1. rhombohedral Hf$_{2}$N$_{2}$ClBr (R3m, no. 160), neutral Hf monovacancy (site 2 of 2), 24-site supercell: PBE+D3(BJ) highest spin magnetic moment among all atomic sites 0.347 Bohr magnetons
2. rhombohedral MgSnSTe (R3m, no. 160): LDA computed HOMO-LUMO energy gap ΔE$_{HL}$ 0.109 eV
3. rhombohedral copper chromium disulfide (CuCrS$_{2}$) (R3m, no. 160), neutral Cu monovacancy, 28-site supercell: r2SCAN average outward displacement of the defect's nearest neighbors 0.012 Å, maximum atomic displacement in the host lattice 0.107 Å
4. GeS (R3m), sheet, 2 layers: rev-vdW-DF2 (remark: doubtful) CBM depth below vacuum 5.06 eV; vs experiment: GeS (Pnma): electron affinity = 4.11 eV (photoemission ionisation energy minus band gap)
5. ferroelectric lithium tantalate (R3c, no. 161), (11$\bar{2}$0) surface plane, film thickness 7.8 Å: vdW-DF computed direct band gap 3.015 eV; vs experiment: bulk LiTaO3 (R3c): smallest direct gap = 4.9 eV (298 K)
6. GaAl4As3Sb2 (R3m): PBEsol average volume per atom 25.4 Å³ per atom
7. rhombohedral Na$_{5}$Li$_{3}$HfO$_{6}$ (R3, no. 146): SevenNet-0 (machine-learned potential) Debye temperature Θ$_{D}$ from the average sound velocity 442.6 K
8. hexagonal La$_{2}$NiSi$_{3}$ (P$\bar{6}$m2, no. 187), neutral native La interstitial, 24-atom supercell, referenced to the pure elements: PET-OMat-S (machine-learned potential) defect formation energy 3.65 eV